Simulation summary

* Ni4Co2GdSi4 (space group C2/m): DFT-r2SCAN net magnetization 0.00 μB per atom
* RhLiGe (space group Pnma): DFT-r2SCAN net magnetization 0.00 μB per atom
* WPb2O5 (space group C2/m): DFT-PBE average volume per atom 18.8 Å³/atom
* La2FeMoO8 (space group I-4): r²SCAN+U net magnetization 0.33 μB per atom
* Cs4Rb3GdO5 (space group R3): DFT-PBE maximum local magnetic moment 6.74 Bohr magnetons, magnetic polarization J 0.20 T, ferromagnetic stabilization energy relative to the lowest competing magnetic order 0.0 meV per magnetic atom
* H3B7O9 (space group C2): DFT-PBE mass density 0.71 g/cm^3, energy above the lowest-energy combination of other phases 20 meV per atom, cohesive energy per atom 6.00 eV per atom
* Zr2CaKF11 (space group Immm): DFT-r2SCAN E_form -3.97 eV per atom
* Mo2GdSiC (space group Cmcm): DFT-r2SCAN E_form -0.46 eV per atom
* PdVP8 (space group P-31c): DFT-r2SCAN mass density 4.35 g/cm^3, energy above the lowest-energy combination of other phases 50 meV per atom, cohesive energy per atom 3.91 eV per atom, density of states at the Fermi level 0.16 per eV per atom
* CoNaSeCl (space group P4/nmm): r²SCAN+rVV10 net magnetization 0.00 μB per atom
* ordered GeTe0.25Se0.75 (space group P3m1): DFT-HSE06 calculated band gap 0.20 eV
* Al2HgTe4 (space group I-42m): r²SCAN+rVV10 net magnetization 0.00 μB per atom
* LaSr2NaSe4 (space group I4/mmm): DFT-r2SCAN mass density 4.56 g/cm^3, cohesive energy per atom 4.53 eV per atom
* Sn2Pt2ZrTh (space group R3m): DFT-r2SCAN average volume per atom 23.9 Å³/atom
* AlHTe (space group Cmc21): DFT-r2SCAN E_form -0.31 eV per atom
* Hf2NbO6Br (space group P1): DFT-HSE06 calculated minimum vertical gap between the valence and conduction bands 2.19 eV
* brucite Mg(OH)2 (space group P-3m1): r²SCAN+rVV10 mass density 2.47 g/cm^3, energy above the lowest-energy combination of other phases -21 meV per atom, cohesive energy per atom 4.35 eV per atom [observed: density 2.39 g/cm³ (brucite, given as specific gravity), cohesive energy 4.1579 eV per atom (enthalpy of atomisation at 298 K)]
* Ni2SbTe2 (space group P6_3/mmc): DFT-PBE average volume per atom 21.7 Å³/atom [observed: volume 20.63 Å³/atom (diffraction)]
* KCs2Cl (space group R-3m): DFT-PBE average volume per atom 69.1 Å³/atom
* AlBeON (space group Pca2_1): DFT-r2SCAN net magnetization 0.00 μB per atom
* Na6Mg7 (space group P6/mmm), no spin: DFT-r2SCAN mass density 1.34 g/cm^3, cohesive energy per atom 1.25 eV per atom, density of states at the Fermi level 0.477 per eV per atom
* Na4P2O7 (space group P1): DFT-r2SCAN mass density 2.59 g/cm^3, cohesive energy per atom 4.77 eV per atom [observed: Na4P2O7 (P212121): density 2.53 g/cm³ (298 K)]
* NiAgK3O3 (space group I4mm): DFT-r2SCAN net magnetization 0.00 μB per atom
* W2SrO7 (space group I4/mmm): DFT-r2SCAN calculated minimum vertical gap between the valence and conduction bands 1.06 eV